DFT results

- ZrRhGe in Pnma, (112) surface: r2SCAN work function 4.30 eV
- trigonal Bi2BaO6 in P-31m: HSE06 theoretical direct band gap 2.88 eV, theoretical fundamental gap including spin–orbit effects 2.87 eV [experimental value: band gap = 1.93 eV (PbSb2O6 type), band gap = 2.6 eV (powder, 295 K, diffuse reflectance)]
- tetragonal AgLa2LiTe4 in P-4: r2SCAN+rVV10 bulk elastic modulus 41 GPa
- monoclinic MnCuS2 in Cm: r2SCAN crystal density 4.42 g/cc, energy above the lowest-energy combination of other phases 0 meV atom⁻¹, cohesion energy 3.97 eV per atom, DOS at EF 0.23 per eV per atom
- monoclinic VSiO3 in C2/c: r2SCAN+U bulk elastic modulus 148 GPa
- rhombohedral Pt9Rh3Y4 in R-3, boron interstitial: r2SCAN binding energy Eb of one inserted B atom -0.41 eV, change in cell volume induced by one extra boron atom 13.6 Å³, B-induced change in net cell magnetic moment (one atom added) 0.00 μ_B
- rock-salt magnesium telluride: r2SCAN+rVV10 volume 26.1 Å^3/atom [experimental value: MgTe (P63mc): volume = 32.42 Å³/atom (diffraction)]
- tetragonal NbSb in P4/n: r2SCAN modulus of elasticity in shear 48 GPa, Young's modulus 123 GPa
- orthorhombic Ba5B3O9Br in C2221, site: Ba4: a calculation of Ce³⁺'s light (r2SCAN+U ΔSCF and a learned potential's force constants) Ce³⁺ emission bandwidth at 300 K (each of the two bands) 299 meV
- trigonal Ir5RuLa2 (10-10) in P-3m1: r2SCAN+rVV10 γ_surf 2.10 J/m2
- orthorhombic InCs2AsTe in Pmna: r2SCAN+rVV10 modulus of elasticity in shear 6 GPa, Young's modulus 16 GPa
- Zn3Al2As4 in P-42m: r2SCAN+rVV10 crystal density 4.81 g/cc, cohesion energy 3.08 eV per atom, DOS at EF 0.029 per eV per atom
- monoclinic Hf11N15 (10-1) in C2/m: r2SCAN γ_surf 1.24 J/m2
- tetragonal ZrHf4C4 (001) in I4/m: r2SCAN work function 3.52 eV
- Mn2Co in I4/mmm: r2SCAN formation energy per atom -0.23 eV per atom
- Nd2Te3O12 in C2/c: r2SCAN crystal density 5.98 g/cc, energy above the lowest-energy combination of other phases 97 meV atom⁻¹
- monoclinic AgHf6C4S4 in P2/m: r2SCAN crystal density 9.31 g/cc, energy above the lowest-energy combination of other phases 59 meV atom⁻¹, cohesion energy 6.80 eV per atom, DOS at EF 0.13 per eV per atom
- orthorhombic Pd17Se2 in Amm2: r2SCAN bulk elastic modulus 143 GPa
- CdF2·2H2O in I-4m2: r2SCAN+D4 modulus of elasticity in shear 20 GPa, Young's modulus 53 GPa
- AgPb3SiSe4Br3 in P63, As on Se's site: the study of a defect (r2SCAN, against HSE06's band edges, with one trapped carrier's self-interaction removed) formation energy of the defect with the Fermi level at mid-gap, under growth conditions that favour it 1.03 eV, E_peak of the acceptor emission 1.33 eV
- orthorhombic Sc3AsTe in Pnma: r2SCAN bulk elastic modulus 82 GPa
- Ti7Sn16TeO48 in Cmmm: HSEsol theoretical energy band gap 1.82 eV
- tetragonal CrTlO4Cl in P4/n: r2SCAN+U formation energy per atom -1.25 eV per atom
- CsTaO3 in P4mm: r2SCAN+rVV10 formation energy per atom -2.84 eV per atom
- CsNb8O14 in C2/m: r2SCAN modulus of elasticity in shear 106 GPa, Young's modulus 265 GPa
- cubic KSbO3 (potassium metaantimonate) in Pm-3m: r2SCAN+rVV10 modulus of elasticity in shear 133 GPa, Young's modulus 315 GPa
- κ-gallium(III) oxide (010) in Pna21: r2SCAN γ_surf 1.43 J/m2
- tetragonal BeZn2CdTe4 in I-4: r2SCAN+rVV10 crystal density 5.63 g/cc, energy above the lowest-energy combination of other phases 19 meV atom⁻¹, cohesion energy 2.80 eV per atom
- tetragonal SnSrF6 in P42/m: rev-vdW-DF2 formation energy per atom -3.16 eV per atom
- tetragonal AlNi2SrSi in P4/nmm: a learned potential, on slabs that it relaxed and DFT didn't area-weighted surface energy of the Wulff shape (MLIP-relaxed slabs, no DFT relaxation) 0.73 J/m2, relative area of the predominant {hkl} family on the equilibrium crystal shape (ECS), from MLIP-optimized slabs without DFT reoptimization 63 %, equilibrium morphology flatness from MLFF-optimised slabs without DFT re-optimisation 3.29, elongation of the Wulff construction from slabs optimized with a machine learning interatomic potential but not with DFT 1, Wulff shape sphericity (MLIP-relaxed slabs, no DFT relaxation) 0.73
- cubic perovskite rubidium niobate: r2SCAN volume 13.2 Å^3/atom [experimental value: RbNbO3 (P-1): volume = 17.24 Å³/atom (diffraction)]
- L21 GaHfCo2 (210): r2SCAN work function 4.00 eV